Calculated properties

1. CsCdBr3 in P63/mmc, neutral Cd interstitial, 30-atom cell: PBE0-1/3 theoretical largest gap near E$_{F}$ 4.112 eV, theoretical gap between the highest occupied and lowest unoccupied levels 4.112 eV [observed: undoped CsCdBr3 (P63/mmc): optical gap 4.1 eV (experimental value quoted from earlier work)]
2. trigonal CsTiO$_{6}$I in P312, No. 149, neutral O vacancy, 27-atom cell: HSE06 hybrid DFT theoretical largest gap near E$_{F}$ 3.623 eV, theoretical gap between the highest occupied and lowest unoccupied levels 3.623 eV
3. SnGaMgN3 in Cc, No. 9, Ga_Mg^{×}, 36-atom cell: r2SCAN meta-GGA theoretical largest gap near E$_{F}$ 1.447 eV, theoretical gap between the highest occupied and lowest unoccupied levels 0.000 eV
4. chalcopyrite AgAlTe$_{2}$, Ge-on-Te substitution, 1 in 16: DFT-LDA theoretical largest gap near E$_{F}$ 0.642 eV, theoretical gap between the highest occupied and lowest unoccupied levels 0.336 eV [observed: undoped AgAlTe2 (chalcopyrite, I-42d): band gap 2.27 eV (direct)]